First-principles data

crystal, symmetry, case, theory, remark, result, measured
FeCoPd, #156, -, DFT-PBEsol, -, electronic density of states near the Fermi level (within about 0.2 eV) 1.194 states/eV per atom; average band velocity magnitude at E_F 2.408 10⁵ m/s; spin polarization near the Fermi level -71.11 %; largest local magnetic moment (spin contribution) 2.690 μB, -
KLiTa2O6, R32, -, DFT-PBEsol, -, volume per atom 12 Å^3/atom, -
MgLa2TiO6, P21/c, +1% uniaxial strain along [100], DFT-PBE, -, volume per atom 13 Å^3/atom, unstrained MgLa2TiO6 (P21/c): volume 12.10 Å³/atom (diffraction)
In2AlN3, Immm, -, DFT (r2SCAN), -, G_Hill 124.5 GPa; Young's modulus (Voigt–Reuss–Hill average) 310.9 GPa; Poisson's ratio (Hill) 0.249; longitudinal wave speed c_L in a polycrystal 7.131 km/s; transverse acoustic velocity v_T in polycrystalline form 4.122 km/s, -
Ag3Cu3Sn2, #6, ε_biax = -1.5% in the (001) plane, DFT-PBEsol, doubtful, elastic strain energy 3.726 meV atom⁻¹, -
ZrTiS4, #164, -, r²SCAN+D3(BJ)-ATM, -, volume per atom 21 Å^3/atom, -
tantalum diarsenide, #139, with the lattice vectors of WAs2, vdW-DF-C09, -, electronic density of states near the Fermi level (within about 0.2 eV) 0.720 states/eV per atom, -
Sr8V4O17, Imm2, -, DFT (r2SCAN), -, net magnetic moment μ 0.1 μ_B/atom, -
θ-tantalum nitride, #187, -, PW91+SOC, -, electronic density of states near the Fermi level (within about 0.2 eV) 0.024 states/eV per atom, -
HfNiGeSi, Pm, "+2.4% biaxial strain in the (001) plane, other dimensions held", DFT-PBE, -, electronic density of states near the Fermi level (within about 0.2 eV) 0.548 states/eV per atom; avg. in-plane stress (+ = tension) 5.475 GPa, -
ZnIn2Se4, Fmm2, -, PBE+D3, doubtful: it includes the strain energy of another functional's geometry, relative energy vs. I-4 ordering 3.708 meV atom⁻¹, -
tetradymite-type Sb2SeTe2, -, sheared by +0.75% between the [11-20] and [0001] axes, PBE+D3(BJ), -, lowest Γ-point phonon frequency excluding acoustic modes (imaginary reported as negative) 48.65 cm⁻¹, -
Sn2GeSiN4, #26, -, optB88-vdW, doubtful: it includes the strain energy of another functional's geometry, enthalpy of formation -0.2 eV/atom, -
CaNi4O8, #166, ε_biax = -3.6% in the (0001) plane, DFT-PBE, -, largest local magnetic moment (spin contribution) 1.122 μB; elastic strain energy 29.97 meV atom⁻¹; avg. in-plane stress (+ = tension) -10.81 GPa, -
NaPt3Al, #191, -, DFT (r2SCAN), -, volume per atom 17 Å^3/atom, -
MnCo7, #123, ε_biax = -1% in the (110) plane, DFT-PBE, -, electronic density of states near the Fermi level (within about 0.2 eV) 1.244 states/eV per atom; spin polarization near the Fermi level -67.36 %; largest local magnetic moment (spin contribution) 2.963 μB; elastic strain energy 2.671 meV atom⁻¹; avg. in-plane stress (+ = tension) -3.859 GPa, -